{"formula": "spinel MnTi2O4", "xc": "GGA-PBEsol", "mean atomic volume [Å3/atom]": 11}
{"formula": "hexagonal NbS (niobium(II) sulfide)", "sg": "P-6m2, hexagonal", "xc": "GGA-PBEsol", "mean atomic volume [Å3/atom]": 15, "observed": "volume = 15.55 Å³/atom (diffraction)"}
{"formula": "Zn4S3Se", "sg": "P3m1", "xc": "PET-OMAD-S (machine-learned potential)", "mean atomic volume [Å3/atom]": 20}
{"formula": "hexagonal In2AgCu", "sg": "P-6m2, hexagonal", "xc": "GGA-PBEsol", "mean atomic volume [Å3/atom]": 19}
{"formula": "C3Si2", "sg": "R3m", "xc": "GGA-PBEsol", "mean atomic volume [Å3/atom]": 10}
{"formula": "trigonal LaLuSc2O6", "sg": "P-3m1, trigonal", "case": "+0.5% biaxial strain in the (0001) plane", "xc": "GGA-PBE", "mean atomic volume [Å3/atom]": 14}
{"formula": "ε-Cu3Sn", "sg": "Pmmn, orthorhombic", "case": "-1.2% biaxial strain in the (001) plane", "xc": "DFT-LDA", "mean atomic volume [Å3/atom]": 13, "observed": "unstrained Cu3Sn (Pmmn): volume = 14.05 Å³/atom (diffraction)"}
{"formula": "tetragonal MoAs (molybdenum monoarsenide)", "sg": "I4_1md, tetragonal", "xc": "GGA-PBEsol", "mean atomic volume [Å3/atom]": 16}